{"compound": "rhombohedral BaPdCuGa", "space_group": "R3m, no. 160", "method": "HSE12s", "remark": "without LO-TO splitting", "highest-frequency Γ mode without LO–TO splitting [cm⁻¹]": 186}
{"compound": "rhombohedral ordered AlP0.75As0.25", "space_group": "R-3m, no. 166", "method": "DFT (PBEsol)", "C33 [GPa]": 156.8, "C44 [GPa]": 61.30, "Poisson's ratio (Voigt–Reuss–Hill average)": 0.278, "vL (polycrystal) [km/s]": 7.058, "transverse elastic wave velocity in the polycrystal [km/s]": 3.913, "θD from the mean sound velocity [K]": 510.0}
{"compound": "tetragonal BeZn4S5", "space_group": "I-4m2, no. 119", "method": "PBEsol+U", "volume [Å3/atom]": 17.5}
{"compound": "alpha-cristobalite SiO2", "space_group": "P41212", "system": "+2% biaxial strain in the (100) plane", "method": "BKS (force field)", "strain energy [meV atom⁻¹]": 1.682, "average in-plane stress (tensile positive) [GPa]": 0.954}
{"compound": "orthorhombic Mg6ZnAl", "space_group": "Amm2, no. 38", "method": "PET-OMAD-S (machine-learned potential)", "E_form [eV/atom]": 0.02}
{"compound": "thortveitite-type Mn2As2O7", "method": "PBEsol+DMFT", "remark": "not the ground state", "largest screened d-shell local moment in the paramagnetic phase [μB]": 4.847, "maximum equal-time d-shell moment [μB]": 4.862}
{"compound": "tetragonal MgAg2SnS4", "space_group": "I-4, no. 82", "method": "vdW-DF3-opt2", "orientationally averaged effective hole mass (harmonic average) [m_0]": 0.370}
{"compound": "tetragonal AgGaSiSe4", "space_group": "I-4, no. 82", "method": "DFT (PBEsol)", "θD from the mean sound velocity [K]": 232.1}
{"compound": "monoclinic LaAg3Si", "space_group": "Cm, no. 8", "system": "lattice fixed to that of LaAg3Ga", "method": "r²SCAN+SOC", "remark": "doubtful: it relaxed to a cell whose proportions differ from the given one's by over 8%", "mean density of states in a window of roughly ±0.2 eV centred on EF [states/eV per atom]": 0.437}
{"compound": "Pb2Zn2S3Se", "space_group": "R-3m", "method": "DFT (PBEsol)", "volume [Å3/atom]": 20.9}
{"compound": "tetragonal RbLiH2Cl4", "space_group": "I422, no. 97", "method": "SevenNet-0 (machine-learned potential)", "E_form [eV/atom]": -1.14}
{"compound": "orthorhombic Pb3Ge2Si", "space_group": "Imm2, no. 44", "method": "DFT (PBEsol)", "mean density of states in a window of roughly ±0.2 eV centred on EF [states/eV per atom]": 0.145, "isotropic shear modulus μ (Hill approximation) [GPa]": 20.74, "modulus of elasticity (Hill average) [GPa]": 53.64, "Poisson's ratio (Voigt–Reuss–Hill average)": 0.293, "vL (polycrystal) [km/s]": 3.143, "transverse elastic wave velocity in the polycrystal [km/s]": 1.700}
{"compound": "tetragonal Nb2Pd", "space_group": "I4/mcm, no. 140", "method": "MS2", "mean density of states in a window of roughly ±0.2 eV centred on EF [states/eV per atom]": 1.087}
{"compound": "tetragonal MnCo2In3", "space_group": "P4/mmm, no. 123", "method": "PBEsol+DMFT", "largest screened d-shell local moment in the paramagnetic phase [μB]": 3.144, "maximum equal-time d-shell moment [μB]": 3.367}
{"compound": "monoclinic ZrSnO4", "space_group": "Pc, no. 7", "method": "HSE06 hybrid DFT", "calculated smallest direct gap [eV]": 4.982}
{"compound": "monoclinic La4RuIrAg2", "space_group": "Pm, no. 6", "method": "HSE06 hybrid DFT", "calculated energy band gap [eV]": 0.00}
{"compound": "trigonal TaPt2S2Se4", "space_group": "P3m1, no. 156", "method": "vdW-DF3-opt1", "mean density of states in a window of roughly ±0.2 eV centred on EF [states/eV per atom]": 0.292}
{"compound": "trigonal Mo4Si2CN", "space_group": "P-3m1, no. 164", "method": "DFT (PBEsol)", "mean density of states in a window of roughly ±0.2 eV centred on EF [states/eV per atom]": 0.787}
{"compound": "trigonal Zr3S3Se2Te", "space_group": "P3m1, no. 156", "method": "HSE06+D3(BJ)", "K0 [GPa]": 43}
{"compound": "rhombohedral Be2CdZnSe4", "space_group": "R3m, no. 160", "method": "DFT (PBEsol)", "static dielectric constant": 9.6}
{"compound": "rhombohedral AlTe", "space_group": "R-3m, no. 166", "system": "-1.5% equibiaxial strain in (0001)", "method": "r²SCAN+D3(BJ)", "calculated energy band gap [eV]": 1.29}
{"compound": "Ti2Ge2O7", "space_group": "C2/m", "method": "DFT (PBEsol)", "vL (polycrystal) [km/s]": 6.973, "transverse elastic wave velocity in the polycrystal [km/s]": 3.392, "θD from the mean sound velocity [K]": 497.8}
{"compound": "tetragonal Ti2TaZrN4", "space_group": "I4/mmm, no. 139", "method": "mBEEF", "calculated energy band gap [eV]": 0.00}
{"compound": "tetragonal Zn2LaInSi", "space_group": "I4mm, no. 107", "method": "HSE06 hybrid DFT", "mean density of states in a window of roughly ±0.2 eV centred on EF [states/eV per atom]": 0.269}
{"compound": "tetragonal Ag4SnSb", "space_group": "P4/mmm, no. 123", "system": "ε_biax = +1.5% in the (110) plane, all other strains zero", "method": "OFR2", "calculated energy band gap [eV]": 0.00}
{"compound": "tetragonal Mg3SnS4", "space_group": "P4/mmm, no. 123", "method": "DFT (PBEsol)", "E_form [eV/atom]": -1.16}
{"compound": "trirutile-type MgBi2O6", "system": "-1% equibiaxial strain in (001)", "method": "CAM-B3LYP", "calculated smallest direct gap [eV]": 4.035, "experiment": "unstrained MgBi2O6 (P42/mnm): band gap = 1.8 eV (powder, optical band gap)"}
{"compound": "rhombohedral RaBaSe2", "space_group": "R-3m, no. 166", "method": "SOGGA", "volume [Å3/atom]": 36.4}
{"compound": "tetragonal Ba2Mg2As2O", "space_group": "I4/mmm, no. 139", "method": "MACE-MPA-0 (machine-learned potential)", "remark": "without LO-TO splitting", "highest-frequency Γ mode without LO–TO splitting [cm⁻¹]": 290}
{"compound": "tetragonal InGa2Sn", "space_group": "P4/mmm, no. 123", "method": "r2SCAN meta-GGA", "E_form [eV/atom]": 0.16}
{"compound": "cubic Mg2Si", "method": "sX-LDA", "calculated smallest direct gap [eV]": 2.008, "experiment": "smallest direct gap = 2.17 eV (roughly, at 77 K, by reflectivity)"}
{"compound": "cubic BaFeO3", "method": "HISS", "mean density of states in a window of roughly ±0.2 eV centred on EF [states/eV per atom]": 0.086, "electron spin polarization in an energy window around EF [%]": 100, "largest atomic spin magnetic moment [μB]": 3.851}